DFT results

CsNaZn2P2 [P-3m1]
functional: RS-DDH
theoretical min. direct gap: 1.493 eV

Li2TaNbO6 [Amm2], +1% (001) biaxial strain, out-of-plane dimension fixed
functional: TASK
theoretical min. direct gap: 4.614 eV

Hg2Cd4SeTe5 [P3m1]
functional: r²SCAN
theoretical min. direct gap: 0.335 eV

NaLa2TaO6 [P21/c], +1.5% shear strain between [010] and [100]
functional: r2SCAN+SOC
theoretical min. direct gap: 4.626 eV

In3AlP3Sb [Cm]
functional: r2SCAN+D3(BJ)
theoretical min. direct gap: 0.521 eV

Na3TeO3F3 [R3]
functional: HSE06
theoretical min. direct gap: 4.690 eV

In2Al3GaAs4P2 [Cm], external pressure of 3 GPa
functional: HSE06
theoretical min. direct gap: 1.569 eV

Be2SnSiAs4 [I-4], -0.8% (110) biaxial strain
functional: HSE06
theoretical min. direct gap: 1.559 eV
strain energy: 1.453 meV/atom
mean in-plane normal stress in the tension-positive convention: -1.438 GPa

Pb4SSeTe2 [P3m1], in the unit cell of Hg4SSeTe2
functional: HSE06
theoretical min. direct gap: 0.576 eV

Sr6S5 [C2/m], on the lattice of Ca6S5
functional: HSE06
theoretical min. direct gap: 0.428 eV

AuBr [Cmme]
functional: rVV10
theoretical min. direct gap: 1.588 eV

RbZnP [P4/nmm]
functional: r2SCAN0
theoretical min. direct gap: 1.866 eV

InGaAlN3 [Cm]
functional: r²SCAN
theoretical min. direct gap: 1.683 eV

Hg2ZnSeTe2 [Imm2], -2.4% uniaxial strain parallel to [100]
functional: HSE06
theoretical min. direct gap: 0.252 eV
strain energy: 2.943 meV/atom
uniaxial stress σ (positive in tension): -1.264 GPa

wurtzite BP, -1.6% uniaxial strain parallel to [0001]
functional: PBEsol
theoretical min. direct gap: 2.594 eV
measured: BP (F-43m): smallest direct gap = 4.25 eV (film, photo- and electroreflectance)

BaSi6N8O [Imm2], -3.6% biaxial strain in the (001) plane, other dimensions held
functional: B3LYP
theoretical min. direct gap: 6.391 eV

MgGeN2 [R3m], +1% (10-10) biaxial strain
functional: N12-SX
theoretical min. direct gap: 1.596 eV
measured: MgGeN2 (Pna21): band gap = 4.28 eV (film, optical transmittance)

Hf2PbGeO8 [Cmm2], on the lattice of Hf2SnGeO8
functional: mBJ
theoretical min. direct gap: 2.908 eV

Sr3V2O8 [R-3m]
functional: DD-RSH-CAM
theoretical min. direct gap: 7.463 eV
measured: band gap = 3.45 eV (powder, 295 K, UV-visible diffuse reflectance)

pyrochlore Sc2Si2O7 [Fd-3m], -1% (111) biaxial strain
functional: DD-RSH-CAM
theoretical min. direct gap: 7.652 eV

CdHgSeTe [R3m], +1% (0001) biaxial strain
functional: HSE12
theoretical min. direct gap: 0.460 eV
strain energy: 1.624 meV/atom
mean in-plane normal stress in the tension-positive convention: 0.807 GPa

In3GaTe4 [R3m]
functional: TPSS
theoretical min. direct gap: 0.305 eV

Cd2HgS2Te [I-4m2]
functional: DD-PBE0
theoretical min. direct gap: 0.852 eV

ScGaAl2N4 [Cmmm], -0.75% uniaxial strain parallel to [100]
functional: B1WC
theoretical min. direct gap: 3.522 eV